Simulation summary

- Sc2TiZnN [P4/mmm, tetragonal], uniaxially strained by -3% along [001]: vdW-DF-C09 density of states within about 0.2 eV of the Fermi level 0.602 states/eV per atom
- Nb2Ru3Sn2 [R3m, rhombohedral]: PBEsol energy of formation -0.32 eV/atom
- V6PdPt [Pm-3, cubic]: r²SCAN energy of formation -0.32 eV/atom
- AlAgF6 [R-3], -3% uniaxial strain along [0001], other dimensions held: HLE17 (remark: doubtful: the average over energy may be far from the value at the Fermi level itself, and can even change the other way) density of states within about 0.2 eV of the Fermi level 1.344 states/eV per atom
- Cu [Fm-3m]: GFN1-xTB (tight binding) volume 14.0 Å³/atom; vs observed: volume = 11.81 Å³/atom (diffraction)
- C30H18 [C2/c, monoclinic], at p = 2 GPa: HSE06+D3 theoretical smallest direct gap 1.630 eV
- Ba3FeTa2O9 [P-3m1], +3% biaxial strain in the (0001) plane, other dimensions held: r2SCAN+rVV10 net moment 0.27 μB/atom
- Rb2TeCl4Br2 [I4/mmm], -1.6% uniaxial strain along [110]: HSE06 volume 33.3 Å³/atom
- ZrHf4Co [P4/mmm], +1.2% uniaxial strain along [001]: PBEsol+DMFT largest lasting moment of a d shell in the paramagnet 0.432 μB, largest instantaneous moment of a d shell 1.473 μB, mass enhancement of the quasiparticles 1.215
- TaS2 [Fmm2]: r2SCAN+D3(BJ) density 6.900 g/cm³, mean distance to the nearest neighbour 2.463 Å, lattice constant a 3.327 Å, lattice constant b 12.37 Å, lattice constant c 5.735 Å, mean distance from the S site to its 3 nearest neighbours 2.466 Å; vs observed: TaS2 (trigonal): density = 7.1 g/cm³ (powder, pyknometric)
- Hf3Ru [Pm-3n, cubic]: r²SCAN reflectance at 589 nm 63.42 %, refractive index at 589 nm 4.232, extinction coefficient at 589 nm 4.348, refractive index at 193 nm 1.875, extinction coefficient at 193 nm 2.034
- MoNi3 [R-3m, rhombohedral], at the lattice parameters of MoPd3: r2SCAN+rVV10 theoretical band gap 0.00 eV
- Fe6In2SnPb3 [Imm2, orthorhombic], at p = 9 GPa: optB86b-vdW (remark: not the ground state) net moment 0.89 μB/atom
- AgSbSe [Pnma, orthorhombic], uniaxially strained by +0.8% along [001]: PBEsol theoretical band gap 0.00 eV
- Pb4Bi2O [I4/mmm, tetragonal]: MACE-MPA-0 (machine-learned potential) (remark: without LO-TO splitting) top optical phonon 82 cm-1
- β-SnSe [Cmcm], +2% uniaxial strain along [001]: r2SCAN+rVV10 longest distance from Se to its first shell of neighbours 3.023 Å, mean transverse strain -0.519 %
- HfZrTi2O8 [P422]: MN15 theoretical smallest direct gap 6.677 eV
- SrAg2GeS2Se2 [P1, triclinic], P1-ordered, unlike-pair fraction 50%: HSE06 energy relative to the C2 order 0.277 meV/atom
- UNi4Al [F-43m], +2% biaxial strain in the (001) plane: r2SCAN+rVV10 theoretical band gap 0.00 eV
- ordered ScTe0.5S0.5 [P4/mmm, tetragonal]: WC density of states within about 0.2 eV of the Fermi level 0.693 states/eV per atom, mean Fermi velocity 5.436 10⁵ m/s
- ReCr5 [Cmmm, orthorhombic]: LDA volume 11.5 Å³/atom
- BeAg2GeTe3S [P1, triclinic], at the lattice parameters of BeAg2SnTe3S: r2SCANh theoretical band gap 1.31 eV
- CO2 (carbon dioxide) [P42/mnm, tetragonal], at p = 2 GPa: PBEsol+D3(BJ)-ATM (remark: without LO-TO splitting) top optical phonon 2345 cm-1; vs observed: CO2 (alpha-CO2 (cubic), Pa-3): highest zone-centre phonon = 2344 cm⁻¹ (film, 65 K, infrared transmission spectroscopy)
- TiNb4Mo5 [P4/mmm, tetragonal]: PBEsol (remark: doubtful) density of states within about 0.2 eV of the Fermi level 0.816 states/eV per atom